compound & space group & theory & remark & result & lab value \\
\hline
Ta2Si3C5 & P3m1 & MACE-MPA-0 (machine-learned potential) & - & elastic stiffness c11 318.1 GPa; elastic stiffness c12 122.7 GPa; elastic stiffness c13 129.8 GPa; elastic stiffness c33 363.2 GPa; elastic stiffness c44 -68.97 GPa & - \\
Ga2NSb & P-4m2 & DFT (PBE) & doubtful: the cell is unstable against strain in DFT & elastic stiffness c11 3.23 GPa; elastic stiffness c12 143.6 GPa; elastic stiffness c13 73.24 GPa; elastic stiffness c33 73.72 GPa; elastic stiffness c44 23.60 GPa & - \\
bcc titanium & - & DFT (PBE) & doubtful: the cell is unstable against strain in DFT & elastic stiffness c11 93.78 GPa; elastic stiffness c12 115.3 GPa; elastic stiffness c44 41.19 GPa & - \\
Ti7Nb & Im-3m & PET-MAD-S 1.6 (machine-learned potential) & - & elastic stiffness c11 70.51 GPa; elastic stiffness c12 113.1 GPa; elastic stiffness c44 32.66 GPa & - \\
Ta & Fm-3m & SCAN & doubtful: the cell is unstable against strain in DFT & elastic stiffness c11 90.57 GPa; elastic stiffness c12 253.9 GPa; elastic stiffness c44 30.20 GPa & - \\
ordered LuSe0.75S0.25 & Pm-3m & PET-OMat-S (machine-learned potential) & - & elastic stiffness c11 194.2 GPa; elastic stiffness c12 14.32 GPa; elastic stiffness c44 -0.83 GPa & - \\
CeOS & F-43m & DFT (PBEsol) & doubtful: the cell is unstable against strain in DFT & elastic stiffness c11 186.2 GPa; elastic stiffness c12 71.95 GPa; elastic stiffness c44 -178.5 GPa & - \\
calcium zinc sulfide (CaZn3S4) & P3m1 & DFT (PBEsol) & doubtful: the cell is unstable against strain in DFT & elastic stiffness c11 96.56 GPa; elastic stiffness c12 46.93 GPa; elastic stiffness c13 40.60 GPa; elastic stiffness c33 129.6 GPa; elastic stiffness c44 -60.32 GPa & - \\
ReNa4N2S & P4/mmm & MACE-MPA-0 (machine-learned potential) & - & elastic stiffness c11 207.5 GPa; elastic stiffness c12 47.93 GPa; elastic stiffness c13 16.97 GPa; elastic stiffness c33 60.88 GPa; elastic stiffness c44 -59.87 GPa & - \\
elemental iron & Fm-3m & DFT (r2SCAN) & doubtful & elastic stiffness c11 90.69 GPa; elastic stiffness c12 188.1 GPa; elastic stiffness c44 69.29 GPa; maximum local spin moment 2.949 μB & Fe (γ (fcc), Fm-3m): ordered moment = 0.7 μB (for Fe, approximate, metastable γ-Fe at low temperature) \\
CsCl-type ZnAg & - & SevenNet-0 (machine-learned potential) & - & elastic stiffness c11 83.58 GPa; elastic stiffness c12 89.99 GPa; elastic stiffness c44 18.91 GPa & C11 = 101.9 GPa (ultrasonic pulse-echo data of Matsuo 1980), C44 = 54.8 GPa (ultrasonic pulse-echo data of Matsuo 1980) \\
fluorite HfH2 & Fm-3m & DFT (PBE) & doubtful: the cell is unstable against strain in DFT & elastic stiffness c11 88.60 GPa; elastic stiffness c12 179.0 GPa; elastic stiffness c44 -45.77 GPa & - \\